formula  symmetry  case  functional  result  experiment
GaSe (gallium(II) selenide)  P6_3/mmc  -  DFT (PBE)  length of lattice vector a 3.836 Å; lattice constant c 6.767 Å; D_calc 5.726 g cm⁻³; mean NN distance 2.787 Å; shortest nearest-neighbor distance 2.787 Å  GaSe (phase not stated): density 5 g/cm³
β-Si3N4  P63/m  Sn substituting for Si, 1 in 12  DFT (PBE)  length of lattice vector a 7.760 Å; lattice constant c 2.970 Å; avg. dopant–NN distance (4 neighbors) 1.986 Å; change in average atomic volume 4.226 %  -
RuNiSi2  P2_1  -  DFT (PBEsol)  length of lattice vector a 4.556 Å; length of lattice vector b 4.599 Å; lattice constant c 4.558 Å; D_calc 7.509 g cm⁻³; mean NN distance 2.367 Å; conventional-cell β 90.01 deg  -
AlOCl (aluminium oxychloride)  Pmmn  -  PBE+D3(BJ)  length of lattice vector a 3.149 Å; length of lattice vector b 3.635 Å; lattice constant c 7.825 Å  a = 3.61, b = 3.62, c = 7.67 Å (diffraction, on the paper's own axes)
Rh3Te2  Cmcm  Te-site Br (7-fold site), Br doping level: 8.33%  DFT (PBEsol)  length of lattice vector a 3.697 Å; length of lattice vector b 12.33 Å; lattice constant c 7.714 Å; avg. dopant–NN distance (7 neighbors) 2.665 Å; change in average atomic volume -0.237 %  -
SnSi2Ge3  Pmn2_1  -  DFT (PBE)  length of lattice vector a 4.109 Å; length of lattice vector b 12.29 Å; lattice constant c 5.792 Å; D_calc 4.459 g cm⁻³; mean NN distance 2.444 Å; closest contact distance among atoms other than hydrogen 2.363 Å  -
Bi6Te5Se  P3m1  -  PBE+D3(BJ)  length of lattice vector a 4.392 Å; lattice constant c 23.61 Å; D_calc 8.297 g cm⁻³; mean NN distance 3.084 Å; average distance between Bi and its 3 nearest neighbours 3.067 Å  -
Cr3Si-type Nb3Pt  -  Pt-site Pd, substitution level 1/8  DFT (PBEsol)  length of lattice vector a 5.127 Å; avg. dopant–NN distance (12 neighbors) 2.872 Å; change in average atomic volume 0.031 %  -
Fe2O3 (iron(III) oxide)  R-3c  Fe-site Pb, substitution level 1/16  DFT (PBEsol)  length of lattice vector a 4.850 Å; lattice constant c 13.30 Å; avg. dopant–NN distance (6 neighbors) 2.191 Å; change in average atomic volume 7.495 %  -
Ti6GaAlC2  P4/mmm  Ti-site Mg (site 3 of 3), Mg doping level: 8.33%  DFT (PBEsol)  length of lattice vector a 4.138 Å; lattice constant c 8.297 Å; avg. dopant–NN distance (2 neighbors) 2.069 Å; change in average atomic volume 0.704 %  -
Fe7Co  Im-3m  Co-site Ni, substitution level 1/4  DFT (PBE)  length of lattice vector a 5.689 Å; avg. dopant–NN distance (8 neighbors) 2.479 Å; change in average atomic volume 0.333 %  -
Nb3Ga2  P4/mbm  Nb-site Hf (4-fold site), substitution level 1/18  r2SCAN meta-GGA  length of lattice vector a 6.924 Å; lattice constant c 3.506 Å; avg. dopant–NN distance (4 neighbors) 2.745 Å; change in average atomic volume 0.629 %  -